GGA-PBE run on NbWS4, sheet, biaxially strained in plane by +1.2% finished: density of states N(E) averaged over approximately EF ± 0.2 eV = 0.430 states/eV per atom, E_strained − E_unstrained = 3.789 meV/atom, mean normal membrane stress (tension positive) = 1.784 N/m
r²SCAN run on YCd4BiO4 (P4/mmm) finished: c44 = 31.09 GPa
SCAN run on Zr5SiN8 (F-43m) finished: electron effective mass = 0.30 m_e
PET-OMat-S (machine-learned potential) run on RuCoNiSi6 (P3m1) finished: average volume per atom = 13.8 Å^3/atom
r²SCAN run on RbAgVF6 (Imma) finished: maximum local spin moment = 1.240 μB
GGA-PBEsol run on CdZn2O3 (Cm), (001) biaxial strain, ε = +1.2% finished: average volume per atom = 13.4 Å^3/atom
GGA-PBEsol run on zinc-blende BeSe finished: average volume per atom = 16.9 Å^3/atom
GGA-PBE run on CuWMoAl (F-43m), at the lattice parameters of TiWMoAl finished: density of states N(E) averaged over approximately EF ± 0.2 eV = 0.572 states/eV per atom, mean Fermi speed = 4.967 10⁵ m/s, directionally averaged bare plasma frequency = 5.065 eV, directionally averaged resistivity–mean free path product = 10.28 10⁻¹⁶ Ω m²
GGA-PBE run on SnGe2 (Pnnm) finished: density of states N(E) averaged over approximately EF ± 0.2 eV = 0.485 states/eV per atom
PBE+D3(BJ) run on Sn3ZnO4 (Pmm2), (001) biaxial strain, ε = +3% finished: E_strained − E_unstrained = 13.29 meV/atom, average in-plane stress (tensile positive) = 4.115 GPa
r²SCAN run on Ti6SnSb (P-6m2), P = 7.5 GPa finished: average volume per atom = 16.8 Å^3/atom
MACE-MPA-0 (machine-learned potential) run on CsRbOs4O12 (I-4m2) (remark: doubtful) finished: frequency of the lowest Γ-point optical mode (negative values denote imaginary frequencies) = 33.85 cm^-1
GGA-PBEsol run on WSiC2 (R3m), +2.25% uniaxial strain along [0001], other dimensions held finished: average nearest-neighbor distance ⟨dNN⟩ = 1.944 Å, shortest W–neighbor distance in the first coordination shell = 2.034 Å, maximum first-shell bond length around tungsten = 2.164 Å
LDA (VWN) run on fluorite-type PtSn2 finished: calculated energy band gap = 0.00 eV
GW (G₀W₀@PBE) run on rock-salt CsH (Fm-3m) finished: calculated energy band gap = 4.20 eV [expt.: band gap = 4.4 eV (at zero pressure)]
r²SCAN run on Ag2CuSn (Pmn2_1) finished: density of states N(E) averaged over approximately EF ± 0.2 eV = 0.260 states/eV per atom
GGA-PBEsol run on ScInN2 (R-3m) finished: static k value = 42.6
GGA-PBE run on WMo6C7 (Cm), +1% biaxial strain in the (100) plane finished: density of states N(E) averaged over approximately EF ± 0.4 eV = 0.227 states/eV per atom, E_strained − E_unstrained = 4.718 meV/atom, average in-plane stress (tensile positive) = 7.151 GPa
GGA-PBE run on AlGaO3 (R32) finished: calculated energy band gap = 4.12 eV [expt.: AlGaO3 (alloy, R-3c): band gap = 6.45 eV (film, XPS energy-loss onset)]
DFT-LDA run on Sc2InGaO6 (P-3m1), +1% biaxial strain in the (0001) plane finished: average volume per atom = 11.9 Å^3/atom
DFT-LDA run on Mn2SnMoO7 (Cm) finished: maximum local spin moment = 4.193 μB
GGA-PBE run on Ti3HfCP3 (R3m), under uniaxial strain of -4.5% in the [0001] direction finished: average volume per atom = 14.5 Å^3/atom
GFN1-xTB (tight binding) run on Ga4AlAs5 (I-4m2) finished: shear modulus (VRH average) = 27.89 GPa, E_VRH = 71.39 GPa, νH = 0.280, Vickers hardness HV from an empirical formula = 4.212 GPa, isotropic aggregate VP = 4.360 km s⁻¹, aggregate shear-wave velocity VS = 2.411 km s⁻¹
GGA-PBE run on cubic BaTiO3 (Pm-3m), under uniaxial strain of +1% in the [001] direction finished: average volume per atom = 13.1 Å^3/atom [expt.: unstrained BaTiO3 (Pm-3m): volume = 13.61 Å³/atom (diffraction)]
r2SCAN+D3(BJ) run on Mo2Se3Te (P-3m1) finished: density = 7.124 g cm⁻³, average nearest-neighbor distance ⟨dNN⟩ = 2.562 Å, lattice parameter a = 3.358 Å, c = 26.56 Å
PET-OMat-S (machine-learned potential) run on Ti2FeSeS2 (C2) finished: bulk modulus B = 95 GPa
WC run on MgZnO2 (P3m1) finished: relative energy vs. the Cm polymorph = 0.84 meV/atom
BLYP run on LaYCo6Sn4 (P6/mmm) finished: average volume per atom = 18.9 Å^3/atom
GGA-PBE run on Sn3SiO8 (Pmmm), +2% biaxial strain in the (010) plane, other dimensions held finished: electron effective mass = 0.16 m_e
rSCAN run on NbRuCN (P3m1) finished: density of states N(E) averaged over approximately EF ± 0.2 eV = 0.599 states/eV per atom, mean Fermi speed = 2.997 10⁵ m/s
r2SCAN+rVV10 run on SnO (Cmce), Cmc2₁ starting structure finished: average volume per atom = 17.6 Å^3/atom [expt.: SnO (P4/nmm): volume = 18.13 Å³/atom (296 K, diffraction)]
DFT-LDA run on Sn2SSe (Pmn2_1), P = 1.5 GPa (remark: without LO-TO splitting) finished: ω_max(Γ) = 250 cm^-1